AlBN2 (P-4m2)
functional: DFT-PBE
ρ_calc: 3.334 g/cm³
mean distance to the closest neighbouring atom: 1.703 angstrom
average distance from B to its 4 nearest neighbors: 1.654 angstrom
average distance from Al to its 4 nearest neighbors: 1.850 angstrom

GePd2Si3W3 (Fmm2)
functional: DFT-PBE
ρ_calc: 11.28 g/cm³
mean distance to the closest neighbouring atom: 2.588 angstrom
lattice parameter along the a axis: 4.511 angstrom
lattice parameter b: 14.67 angstrom
lattice constant c: 8.198 angstrom
average distance from Ge to its 10 nearest neighbors: 2.661 angstrom

CoMg4Ni (C222)
functional: DFT-PBEsol
ρ_calc: 3.581 g/cm³
mean distance to the closest neighbouring atom: 2.614 angstrom
lattice parameter along the a axis: 5.119 angstrom
lattice parameter b: 8.892 angstrom
lattice constant c: 13.13 angstrom
average distance from Ni to its 10 nearest neighbors: 2.629 angstrom

In3PSbAs (Pmm2)
functional: DFT-r2SCAN
ρ_calc: 5.352 g/cm³
mean distance to the closest neighbouring atom: 2.631 angstrom
lattice parameter along the a axis: 4.377 angstrom
lattice parameter b: 13.14 angstrom
lattice constant c: 6.174 angstrom
average distance from As to its 4 nearest neighbors: 2.649 angstrom

Ge2SiSn (P-4m2)
functional: DFT-PBE
ρ_calc: 4.720 g/cm³
mean distance to the closest neighbouring atom: 2.516 angstrom
average distance from Si to its 4 nearest neighbors: 2.473 angstrom
average distance from Sn to its 4 nearest neighbors: 2.643 angstrom

BiSeBr (Pnma)
functional: DFT-r2SCAN
ρ_calc: 6.366 g/cm³
mean distance to the closest neighbouring atom: 2.845 angstrom
lattice parameter along the a axis: 8.077 angstrom
lattice parameter b: 4.118 angstrom
lattice constant c: 11.54 angstrom
average distance from Br to its 2 nearest neighbors: 3.060 angstrom
observed: density = 6.94 g/cm³ (298 K, X-ray), a = 8.214, b = 4.108, c = 10.477 Å (powder XRD, on the paper's own axes)

HfS8V2Zr (C2/m)
functional: PBE+D3(BJ)
ρ_calc: 4.624 g/cm³
mean distance to the closest neighbouring atom: 2.412 angstrom
lattice parameter along the a axis: 11.14 angstrom
lattice parameter b: 6.826 angstrom
lattice constant c: 8.122 angstrom
conventional unit cell angle β: 133.1 degrees

Al2As6Ga3In (Cm)
functional: DFT-PBEsol
ρ_calc: 4.859 g/cm³
mean distance to the closest neighbouring atom: 2.462 angstrom
lattice parameter along the a axis: 7.019 angstrom
lattice parameter b: 12.16 angstrom
lattice constant c: 7.027 angstrom
conventional unit cell angle β: 109.4 degrees

Br2ClH2KO (Pc)
functional: DFT-PBEsol
ρ_calc: 2.712 g/cm³
mean distance to the closest neighbouring atom: 1.813 angstrom
lattice parameter along the a axis: 4.323 angstrom
lattice parameter b: 9.522 angstrom
lattice constant c: 8.412 angstrom
conventional unit cell angle β: 116.8 degrees

GaO3Sc (R32)
functional: DFT-PBEsol
ρ_calc: 5.081 g/cm³
mean distance to the closest neighbouring atom: 1.992 angstrom
lattice parameter along the a axis: 5.145 angstrom
lattice constant c: 13.91 angstrom
average distance from Ga to its 6 nearest neighbors: 2.024 angstrom

Ag2AlGaO2Se2 (Pm)
functional: PBE+D3(BJ)
ρ_calc: 6.185 g/cm³
mean distance to the closest neighbouring atom: 2.320 angstrom
average distance from Al to its 3 nearest neighbors: 1.822 angstrom
average distance from Ga to its 3 nearest neighbors: 1.943 angstrom

palladium monogermanide (PdGe) (P213)
functional: DFT-PBE
ρ_calc: 9.193 g/cm³
mean distance to the closest neighbouring atom: 2.663 angstrom
lattice parameter along the a axis: 5.058 angstrom
average distance from Ge to its 13 nearest neighbors: 2.907 angstrom